First-principles data

crystal & symmetry & system & theory & result & experiment \\
\hline
AlBPSb & P3m1 & - & RPBE & hole mass (harmonic mean over directions) 0.254 m_e & - \\
BaAlGeH & P3m1 & (0001) plane strained biaxially by -2% & PBEsol & mean electron mass 0.27 m_e & - \\
Y$_2$ScGaN$_4$ & R$\bar{3}$m & - & PET-OMAD-S (machine-learned potential) & bulk modulus 180 GPa & - \\
epsilon-TiH2 & I4/mmm & - & PET-OMAD-S (machine-learned potential) & bulk modulus 139 GPa & bulk modulus = 146 GPa (powder, synchrotron X-ray diffraction in a diamond anvil cell to 34 GPa) \\